trigonal ordered Mg0.5Zn0.5O [P-3m1] by MACE-MPA-0+D3(BJ) (machine-learned potential) -> enthalpy of formation -2.23 eV/atom
M-YTaO4 [C2/c] by DFT-PBEsol -> enthalpy of formation -3.35 eV/atom; vs experiment: formation enthalpy = -2067 kJ/mol (powder, 298 K, oxide melt solution calorimetry)
rhombohedral CdMnTe2 [R3m] by DFT (LDA) (remark: not the ground state) -> enthalpy of formation 0.06 eV/atom
hexagonal CaPbH4 [P-6m2] by PET-OMat-S (machine-learned potential) -> enthalpy of formation -0.01 eV/atom
monoclinic HfZr2NbO8 [Cm] by DFT-r2SCAN -> enthalpy of formation -3.50 eV/atom
In2Ga2P3As [R3m] by DFT-PBEsol -> enthalpy of formation -0.24 eV/atom
tetragonal Pt2Cu2Al [I4/mmm] by SCAN (remark: doubtful: it includes the strain energy of another functional's geometry) -> enthalpy of formation -0.65 eV/atom
cubic Mg3Fe3As4 [P-43m] by PET-OMat-S (machine-learned potential) (remark: not the ground state) -> enthalpy of formation -0.10 eV/atom